{"compound": "magnesium silicon nitride", "space_group": "P3m1", "system": "(0001) plane strained biaxially by +1.5%, remaining dimensions unchanged", "measured": "MgSiN2 (Pna21): smallest direct gap = 6.35 eV (film, optical transmittance)", "method": "hybrid DFT (HSE06)", "theoretical smallest direct gap [eV]": 2.531}